{"compound": "ordered MgPbSe1.5Te0.5", "space_group": "Cm", "method": "PET-OMAD-S (machine-learned potential)", "shear modulus (Hill average) [GPa]": 25.50, "Young's modulus (Hill average) [GPa]": 64.62, "Poisson's ratio (Hill average)": 0.267, "longitudinal speed of sound in a polycrystal [km/s]": 3.460, "transverse speed of sound in a polycrystal [km/s]": 1.950, "elastic Debye temperature [K]": 219.1}
{"compound": "PbSnSSe", "space_group": "Cm", "method": "GGA-PBEsol", "energy of formation [eV per atom]": -0.48}
{"compound": "InAl4P5", "space_group": "R3m", "system": "-0.5% biaxial strain in the (0001) plane", "method": "WC", "computed smallest direct gap [eV]": 1.984}
{"compound": "Cs2TiSe3", "space_group": "Cmcm", "method": "AM05", "volume [Å³ per atom]": 35.0}
{"compound": "Mg2Pd", "space_group": "I4/mcm", "method": "BEEF-vdW", "volume [Å³ per atom]": 19.5}
{"compound": "V2W3C2N3", "space_group": "P-6m2", "method": "GGA-PBEsol", "resistivity at 300 K [μΩ cm]": 57.4}
{"compound": "Bi2O2Se", "space_group": "I4/mmm", "system": "at 10 GPa", "method": "GGA-PBEsol", "shear modulus (Hill average) [GPa]": 55.91, "Young's modulus (Hill average) [GPa]": 147.4, "elastic constant C11 [GPa]": 215.8, "elastic constant C12 [GPa]": 126.2, "elastic constant C13 [GPa]": 87.06, "expt.": "Bi2O2Se (I4/mmm) at ambient pressure: Young's modulus 59.9 GPa"}
{"compound": "Ge13C", "space_group": "I-4m2", "method": "GGA-PBEsol", "elastic Debye temperature [K]": 354.0}
{"compound": "ordered Rb2PdSe0.5S1.5", "space_group": "Cm", "method": "r²SCAN", "volume [Å³ per atom]": 27.3}
{"compound": "ordered In0.25Ga0.75P0.5As0.5", "space_group": "P3m1", "system": "under an applied pressure of 2 GPa", "method": "HSE", "volume [Å³ per atom]": 22.4}
{"compound": "ordered Mg0.5Cd0.5SiAs2", "space_group": "I-4", "system": "+2.4% [110] uniaxial strain, lateral dimensions fixed", "method": "r²SCAN+D3(BJ)", "computed band gap [eV]": 1.42}
{"compound": "ordered Al0.25In0.75S", "space_group": "Pm-3m", "method": "HSE", "energy of formation [eV per atom]": -0.39}
{"compound": "gamma-InSe", "space_group": "R3m", "system": "strained +1.5% in shear between [1-100] and [0001]", "method": "rVV10", "remark": "doubtful: the gap is so narrow that the bands may be crossed or inverted", "computed band gap [eV]": 0.04, "expt.": "unstrained InSe (R3m): band gap 1.22 eV (modulated reflectance at room temperature)"}
{"compound": "SrZrSeO6", "space_group": "P312", "method": "MACE-MPA-0 (machine-learned potential)", "shear modulus (Hill average) [GPa]": 37.64, "Young's modulus (Hill average) [GPa]": 98.47, "elastic constant C11 [GPa]": 175.8, "elastic constant C12 [GPa]": 89.27, "elastic constant C13 [GPa]": 43.92, "elastic constant C33 [GPa]": 107.1}
{"compound": "Cs4H4TeSSe2", "space_group": "Cm", "method": "r²SCAN", "transverse speed of sound in a polycrystal [km/s]": 1.051, "elastic Debye temperature [K]": 107.0}
{"compound": "Zn3S2Te", "space_group": "P3m1", "method": "GGA-PBEsol", "remark": "doubtful: the gap is so narrow that the bands may be inverted", "mean electron mass [electron masses]": 0.11}
{"compound": "rock-salt VC", "method": "DFT-LDA", "density of states within about 0.2 eV of the Fermi level [states/eV per atom]": 0.546, "mean Fermi velocity [10⁵ m/s]": 4.789}
{"compound": "CsAu", "space_group": "Fm-3m", "method": "GGA-PBEsol", "remark": "without LO-TO splitting", "top optical phonon [cm⁻¹]": 55}
{"compound": "TiIr4", "space_group": "I4/m", "method": "HSE", "computed band gap [eV]": 0.00}
{"compound": "NbW3", "space_group": "P4/mmm", "method": "r²SCAN", "density of states within about 0.2 eV of the Fermi level [states/eV per atom]": 0.376, "mean Fermi velocity [10⁵ m/s]": 8.039, "Drude plasma energy (mean over directions) [eV]": 7.258, "Drude plasma energy (in the basal plane) [eV]": 7.276, "Drude plasma energy (along c) [eV]": 7.222, "resistivity times mean free path, ρλ (mean over directions) [10⁻¹⁶ Ω m²]": 8.957}
{"compound": "Ga5AlP4Sb2", "space_group": "Pmm2", "method": "MACE-MPA-0 (machine-learned potential)", "bulk modulus [GPa]": 70}
{"compound": "NbV2S3", "space_group": "R32", "method": "HSE", "remark": "doubtful: it includes the strain energy of another functional's geometry", "energy of formation [eV per atom]": -0.95}
{"compound": "YHgO6I", "space_group": "P312", "method": "HSE", "computed smallest direct gap [eV]": 3.318}
{"compound": "β-SrCN2", "space_group": "R-3m", "method": "optB88-vdW", "remark": "doubtful: it includes the strain energy of another functional's geometry", "energy of formation [eV per atom]": -1.11, "expt.": "SrCN2 (phase not stated): formation enthalpy -72.5 kcal/mol (298 K)"}
{"compound": "GeSb2Se4", "space_group": "R-3m", "system": "-2.25% axial strain in the [0001] direction", "method": "DFT-LDA", "energy relative to the unstrained cell [meV/atom]": 2.093, "uniaxial stress, positive in tension [GPa]": -1.248}
{"compound": "AgF", "space_group": "P63/mmc", "method": "HSE", "remark": "doubtful: it relaxed to a cell whose proportions differ from the given one's by over 8%", "computed band gap [eV]": 1.59, "expt.": "AgF (Fm-3m): band gap 2.8 eV (4.8 K)"}
{"compound": "ZnAl2SnN4", "space_group": "I-4", "method": "HSE", "computed band gap [eV]": 3.07}
{"compound": "Po3TeCl4", "space_group": "Cm", "method": "optPBE-vdW", "mean electron mass [electron masses]": 0.26}
{"compound": "Si3Ge2Sn", "space_group": "I-4m2", "system": "-3.6% uniaxial strain along [001], other dimensions held", "method": "r²SCAN+rVV10", "energy relative to the unstrained cell [meV/atom]": 12.93, "uniaxial stress, positive in tension [GPa]": -4.925}
{"compound": "LiAl2TaO6", "space_group": "Pnnm", "method": "AK13", "remark": "doubtful", "mean electron mass [electron masses]": 2.07}
{"compound": "Hf3TaCN3", "space_group": "P4/mmm", "method": "DFT-LDA", "volume [Å³ per atom]": 11.1}
{"compound": "ordered Ga0.75Al0.25P", "space_group": "P-4m2", "system": "biaxial ε_∥ = -1.5%, (001) plane", "method": "LAK", "volume [Å³ per atom]": 20.6}